{"compound": "Ti3VRh4", "space_group": "I4/mmm", "method": "PBEsol", "remark": "without LO-TO splitting", "top zone-centre optical mode [cm-1]": 292}
{"compound": "Ti3Se", "space_group": "Cmcm", "method": "r2SCAN", "ΔE_f [eV per atom]": -0.71}
{"compound": "W6NbTa", "space_group": "Cmmm", "method": "HSE06", "remark": "without LO-TO splitting", "top zone-centre optical mode [cm-1]": 262}
{"compound": "aluminum niobate", "space_group": "P21212", "method": "evGW0@r2SCAN", "calculated minimum direct band gap [eV]": 4.481}
{"compound": "AgCoBa2N", "space_group": "P4/mmm", "method": "PBEsol", "ΔE_f [eV per atom]": -0.40}
{"compound": "PtTa5", "space_group": "C2/m", "method": "PET-OMAD-S (machine-learned potential)", "lowest q = 0 optical phonon frequency ν_opt (minus sign if imaginary) [cm-1]": 91.67}
{"compound": "NiBaSi", "space_group": "P213", "method": "r2SCAN", "cell volume per atom [Å³/atom]": 22.5}
{"compound": "dhcp Al", "space_group": "P63/mmc", "system": "+2.25% biaxial strain in the (0001) plane", "method": "EAM (force field)", "energy difference ΔE with respect to the unstrained lattice [meV atom⁻¹]": 6.177, "average in-plane stress (tensile positive) [GPa]": 2.661}
{"compound": "ZnCd4Se3STe", "space_group": "C2", "system": "ordered, space group C2, 40% unlike pairs", "method": "HSE06", "calculated E_g [eV]": 1.37}
{"compound": "antimony selenoiodide", "space_group": "P63mc", "method": "HSE06+D3", "calculated minimum direct band gap [eV]": 1.782, "polycrystalline shear modulus in the Voigt-Reuss-Hill approximation [GPa]": 9.40, "polycrystalline Young's modulus (Hill) [GPa]": 24.10, "elastic stiffness constant C11 [GPa]": 54.46, "elastic stiffness constant C12 [GPa]": 21.41, "elastic stiffness constant C13 [GPa]": 6.29}
{"compound": "C4H12Br6O4Ta2", "space_group": "P-1", "method": "vdW-DF2", "cell volume per atom [Å³/atom]": 15.8, "expt.": "volume 14.38 Å³/atom (100 K, diffraction)"}
{"compound": "C10H4Br2N4S4", "space_group": "P21/c", "system": "under an applied pressure of 1 GPa", "method": "r2SCAN+D3(BJ)", "calculated E_g [eV]": 1.38}
{"compound": "Pb4Rh6NbTi", "space_group": "Cmmm", "method": "PBEsol", "ΔE_f [eV per atom]": -0.14}
{"compound": "Cd3Zn4SSe6", "space_group": "Cm", "system": "-0.75% uniaxial strain along [010]", "method": "Stillinger-Weber (force field)", "energy difference ΔE with respect to the unstrained lattice [meV atom⁻¹]": 0.387, "σ_uniaxial (tensile > 0) [GPa]": -0.692}
{"compound": "Zn3Be2Se3Te2", "space_group": "R3m", "system": "under an applied pressure of 1 GPa", "method": "GW (G₀W₀@r2SCAN)", "calculated E_g [eV]": 2.26}
{"compound": "Pd2Ge", "space_group": "I4/mmm", "method": "PET-MAD-S 1.6 (machine-learned potential)", "remark": "doubtful: it relaxed to a cell whose proportions differ from the given one's by over 8%", "cell volume per atom [Å³/atom]": 16.2}